DFT results

Within GGA-PBEsol, a freestanding sheet of Sc₂SeTe₂ (remark: without LO-TO splitting) is found to have a highest optical phonon frequency at Γ of 264 cm-1. BaMgSeTe (R3m) was studied in GGA-PBE, where its lattice parameter a equals 4.471 angstrom, its c-axis lattice parameter equals 21.93 angstrom, its calculated density equals 4.831 g/cm3 and its mean nearest-neighbour (NN) spacing equals 3.048 angstrom. Within r²SCAN, LaNi₃B₂ (P6/mmm) is found to have a calculated energy gap of 0.00 eV. Within LDA, B2 AuZn (Pm3̄m) is found to have an electronic density of states near the Fermi level (within about 0.2 eV) of 0.233 states/eV per atom and an average v_F of 15.28 10⁵ m/s. Within revPBE, Ni₇Ru (Fm3̄m) (remark: doubtful) is found to have a net spin moment of 0.52 μB per atom. PdGe (F4̄3m) was studied in GGA-PBE, where its formation energy from the elements equals -0.01 eV per atom. Within r2SCAN+D3(BJ), NbPtSe₂Te₂ (Pm) (remark: doubtful: it includes the strain energy of another functional's geometry) is found to have a formation energy from the elements of -0.46 eV per atom. Hg2PbP2 (P-4m2) (at 1.5 GPa) was studied in AM05, where its electronic density of states near the Fermi level (within about 0.2 eV) equals 0.425 states/eV per atom. Se (Pm-3m) (at 1 GPa) was studied in LAK (remark: doubtful: it includes the strain energy of another functional's geometry), where its ΔH relative to C2/m equals 60.89 meV atom⁻¹. chalcopyrite MgGeAs₂ (in the MgSiAs₂ lattice) was studied in GGA-PBEsol, where its C13 equals 62.54 GPa, its C33 equals 70.42 GPa, its C44 equals 36.85 GPa, its Hill-averaged Poisson ratio equals 0.353, its polycrystalline longitudinal sound velocity equals 4.771 km s⁻¹ and its shear sound speed (polycrystalline) equals 2.271 km s⁻¹. tetragonal BaTiO3 (P4mm) (+2% uniaxial strain along [100]) was studied in SevenNet-l3i5 (machine-learned potential), where its strain energy per atom equals 2.855 meV atom⁻¹ and its tension-positive uniaxial stress equals 3.379 GPa. BiCuSeO (P4/nmm) was studied in GGA-PBE (remark: without LO-TO splitting), where its highest optical phonon frequency at Γ equals 399 cm-1. Within GGA-PBE, Li2MnV3O8 (R3m) (-1.5% uniaxial strain along [0001]) (remark: doubtful: the gap is so narrow that the bands may be inverted) is found to have a hole effective mass m_h* harmonically averaged over directions of 1.951 mₑ. Within GGA-PBE, VZn3 (Pm-3m) is found to have a cell volume per atom of 13.9 Å3/atom. Measurements on it find a volume of 14.24 Å³/atom (diffraction). HfZrO₄ (P4̄m2) was studied in r²SCAN (remark: without LO-TO splitting), where its highest optical phonon frequency at Γ equals 660 cm-1. Within GGA-PBEsol, L10 FeNi (P4/mmm) is found to have an electronic density of states near the Fermi level (within about 0.2 eV) of 0.645 states/eV per atom, an average v_F of 4.546 10⁵ m/s, a spin polarization P close to the Fermi level of -31.02 % and a maximum local spin moment of 2.534 μB. Experimentally, Fe0.5Ni0.5 (alloy, Fm-3m) has an ordered moment of 2.6 μB (for Fe, neutron diffraction and magnetometry). Within r²SCAN, TaMoC₂ (P4/mmm) is found to have a cell volume per atom of 10.7 Å3/atom. NiMn (P4/mmm) (on the lattice of IrMn) was studied in GGA-PBE, where its polycrystalline longitudinal sound velocity equals 5.012 km s⁻¹, its shear sound speed (polycrystalline) equals 2.689 km s⁻¹ and its θ_D from the mean sound velocity equals 380.9 K. Experimentally, unstrained NiMn (L1_0, P4/mmm) has a Debye temperature of 422 K (calorimetric, low-temperature specific heat). Within PET-MAD-S 1.6 (machine-learned potential), fluorite-type AuGa₂ is found to have a cell volume per atom of 18.8 Å3/atom. Experimentally, it has a volume of 18.57 Å³/atom (diffraction). Within r²SCAN, RbB3C5 (Amm2) is found to have an electronic density of states near the Fermi level (within about 0.2 eV) of 0.170 states/eV per atom. Within HSE03, Cs₄GaPCl₁₂ (R3̄m) is found to have a calculated energy gap of 1.74 eV. Within GFN1-xTB (tight binding), GeSi₁₁ (P4̄m2) (biaxial ε_∥ = +1.2%, (001) plane) is found to have a cell volume per atom of 22.4 Å3/atom. Within r²SCAN, SnGeSi14 (P-42m) (+4.5% uniaxial strain along [001]) is found to have a lattice parameter a of 5.459 angstrom, a c-axis lattice parameter of 11.54 angstrom, a calculated density of 2.822 g/cm3, a mean nearest-neighbour (NN) spacing of 2.398 angstrom, a shortest center-to-vertex distance in the Si coordination polyhedron of 2.384 angstrom and a maximum distance from Si to its first-shell neighbors of 2.550 angstrom. WNi₂Al (Fm3̄m) was studied in MACE-MPA-0 (machine-learned potential), where its incompressibility equals 198 GPa.